Calculated properties

Q: What does hybrid DFT (HSE06) give for Ga2CuAu4 (010) [Pbam] (12.0 Å thick film)?
A: The calculated band gap is 0.00 eV.

Task: estimate the hybrid DFT (HSE06) result for wurtzite-stannite ZnAg2SiS4 (010) (13.8 Å thick film).
Answer: calculated band gap 2.70 eV
As measured, bulk ZnAg2SiS4 (Pc) has an optical gap of 3.28 eV (at an unstated temperature, by diffuse reflectance spectroscopy).

Task: estimate the HISS+SOC result for MoV (110) [Pm-3m] (6.4 Å thick film).
Answer: calculated band gap 0.00 eV

Task: estimate the hybrid DFT (HSE06) result for AlRu3Ta4 (110) [P4/mmm] (4.2 Å thick film).
Answer: calculated band gap 0.00 eV

Task: estimate the HISS result for ZnAu2Sc [Fm-3m].
Answer: calculated band gap 0.00 eV

Q: What does hybrid DFT (HSE06) give for the (100) surface of CoNi2Au3Sn6 [C2/m] (19.0 Å film)?
A: The calculated band gap is 0.00 eV.

Task: estimate the DFT (PBEsol) result for AgMgSr2 [P4/mmm].
Answer: calculated band gap 0.00 eV

Q: What does DFT (r2SCAN) give for the (100) surface of Y2Pd2Cu3 [C2/m] (4.4 Å film)?
A: The calculated band gap is 0.00 eV.

Q: What does r²SCAN+SOC give for RhAgCs2F6 [Fm-3m]?
A: The calculated band gap is 1.77 eV.

Task: estimate the DFT-LDA result for In2Pd3Sb (110) [Cmcm] (12.2 Å thick film).
Answer: calculated band gap 0.00 eV

Q: What does hybrid DFT (HSE06) give for the (010) surface of In2CrTeO8 [Cmmm] (10.3 Å film)?
A: The calculated band gap is 1.53 eV.

Task: estimate the HSEsol result for ordered Ba0.75Sr0.25Se0.25Te0.75 [Amm2].
Answer: calculated band gap 2.29 eV

Q: What does hybrid DFT (HSE06) give for Pt3Rh (10-10) [R-3m] (7.9 Å thick film)?
A: The calculated band gap is 0.00 eV.

Task: estimate the TASK result for InAuSr (100) [Pnma] (15.3 Å thick film).
Answer: calculated band gap 0.00 eV

Task: estimate the DFT (r2SCAN) result for a (010)-oriented slab of AlAg2F5 (film thickness ~14 Å, plane indexed on the ordered lattice, Br replacing the outermost F atoms).
Answer: calculated band gap 0.98 eV

Q: What does DFT-LDA give for the (010) surface of Bi2S2Se [Immm] (8.3 Å film)?
A: The calculated band gap is 0.61 eV.

Task: estimate the hybrid DFT (HSE06) result for RbNa2AuO2 [Pnnm].
Answer: calculated band gap 3.48 eV

Task: estimate the HSE12 result for CdAg2GeS4 (100) [I-42m] (11.2 Å thick film).
Answer: calculated band gap 2.30 eV
Measurements on bulk CdAg2GeS4 (orthorhombic, Pna2_1, Pna21) find a band gap of 2.32 eV.

Q: What does hybrid DFT (HSE06) give for a sheet of PbGeI4 [C2/m] (4 layers)?
A: The calculated band gap is 2.79 eV.

Task: estimate the N12 result for a (100)-oriented slab of CuWTi (with a thickness of about 8 Å, orientation given in the ordered crystal's own axes).
Answer: calculated band gap 0.00 eV

Task: estimate the rev-vdW-DF2 result for TiNb3Hf2C6 [C2/m].
Answer: calculated band gap 0.00 eV

Q: What does hybrid DFT (HSE06) give for PdSc6Si2 (10-10) [P-62m] (12.6 Å thick film)?
A: The calculated band gap is 0.00 eV.

Task: estimate the HSE12s result for V7Ti5 (10-10) [P-3m1] (12.9 Å thick film).
Answer: calculated band gap 0.00 eV

Q: What does HISS give for InHgPSe (11-20) [R3m] (12.6 Å thick film)?
A: The calculated band gap is 1.67 eV.

Q: What does BLYP give for the (100) surface of Pt4NiGa [Cmmm] (7.8 Å film)?
A: The calculated band gap is 0.00 eV.

Q: What does HISS give for CoMoGe4 (110) [Pmc21] (9.5 Å thick film)?
A: The calculated band gap is 0.00 eV.

Q: What does DFT (PBEsol) give for a (110)-oriented slab of GaZnSc2 (≈9 Å thick, Ga → Au substitution at the outermost Ga sites)?
A: The calculated band gap is 0.00 eV.

Task: estimate the SCAN+rVV10 result for MoW2Ta3 (110) [P4/mmm] (4.5 Å thick film).
Answer: calculated band gap 0.00 eV

Task: estimate the DFT-LDA result for Al6In3BC2 [C2/m].
Answer: calculated band gap 0.00 eV

Q: What does DFT (PBEsol) give for Pt3Ir (311) [Pm-3m] (11.7 Å thick film)?
A: The calculated band gap is 0.00 eV.

Q: What does hybrid DFT (HSE06) give for the (001) surface of rock-salt YS [Fm-3m] (13.6 Å film)?
A: The calculated band gap is 0.00 eV.
Measurements on bulk YS (Fm-3m) find a band gap of 0 eV (a metal, no gap).

Task: estimate the hybrid DFT (HSE06) result for a (100)-oriented slab of GaRuMg (with a thickness of about 10 Å, orientation given in the ordered crystal's own axes).
Answer: calculated band gap 0.00 eV